Vashishta (force field) predicts that alpha-quartz SiO2 (P3121) (at 2 GPa) has a volume per atom of 12.0 Å³ per atom. As measured, SiO2 (P3221) at ambient pressure has a volume of 12.56 Å³/atom (diffraction).
r²SCAN predicts that C<sub>2</sub>Ta<sub>2</sub>TiV (P3m1) has a calculated band gap of 0.00 eV.
MS2 predicts that diamond-cubic Ge (at 6 GPa) has a calculated lowest direct bandgap of 1.130 eV.
HSE06@PBE predicts that rock salt ClNa (Fm-3m) has a calculated lowest direct bandgap of 6.498 eV. When it is measured, the band gap is 8.97 eV.
r²SCAN gives hexagonal B<sub>2</sub>Nb a D(E) averaged from about 0.2 eV below to about 0.2 eV above E<sub>F</sub> of 0.329 states/eV per atom and a mean Fermi speed of 8.409 10⁵ m/s.
GGA-PBEsol predicts that Ru2GeSi (Fm-3m) has a calculated band gap of 0.00 eV. As measured, RuSi0.5Ge0.5 (alloy, P213) has a band gap of 0.2 eV (electrical transport).
GGA-PBE predicts that AlSb (F-43m) (+1.5% uniaxial strain along [110]) has a strain energy per atom of 1.545 meV atom⁻¹ and a uniaxial stress (+ tensile, − compressive) of 1.103 GPa.
LDA predicts that Li4Cl3F (Pm-3m) has a volume per atom of 13.9 Å³ per atom.
PBE+D3(BJ) gives CdO<sub>4</sub>Zn<sub>3</sub> (P-43m) a formation energy of -1.44 eV per atom.
GGA-PBEsol gives YTi3N4 (Pm-3m) a bulk modulus B of 249 GPa.
GGA-PBEsol gives C15 Mo<sub>2</sub>Zr a volume per atom of 17.8 Å³ per atom. As measured, it has a volume of 17.92 Å³/atom (diffraction).
GGA-PBEsol predicts that AgAl<sub>3</sub> (Pm-3m) (remark: doubtful) has a shear modulus (VRH average) of 23.34 GPa, an E<sub>Hill</sub> of 64.53 GPa, a VRH Poisson's ratio of 0.382, a polycrystalline longitudinal sound velocity of 5.066 km s⁻¹, a polycrystalline shear wave velocity of 2.211 km s⁻¹ and a θ<sub>D</sub> from the mean sound velocity of 292.5 K.
PET-OMat-S (machine-learned potential) predicts that B2 AuMg (Pm-3m) (-2.4% uniaxial strain along [001]) has a strain energy per atom of 1.759 meV atom⁻¹ and a uniaxial stress (+ tensile, − compressive) of -1.335 GPa.
r²SCAN predicts that chalcopyrite LiGaTe2 (I-42d) has a harmonic mean of the directional hole effective masses of 0.373 m_0.
EAM (force field) predicts that AlCuTi (I4mm) (remark: doubtful: it relaxed to a cell whose proportions differ from the given one's by over 8%) has a shear modulus (VRH average) of 33.60 GPa, an E<sub>Hill</sub> of 88.36 GPa, a single-crystal elastic constant C11 of 141.2 GPa, a single-crystal elastic constant C12 of 43.61 GPa, a single-crystal elastic constant C13 of 69.09 GPa and a single-crystal elastic constant C33 of 83.71 GPa.
GLLB-SC gives vacancy-ordered double perovskite Cl<sub>6</sub>Cs<sub>2</sub>Sn a calculated band gap of 5.07 eV. Experimentally, it has an optical gap of 4.66 eV (diffuse reflectance).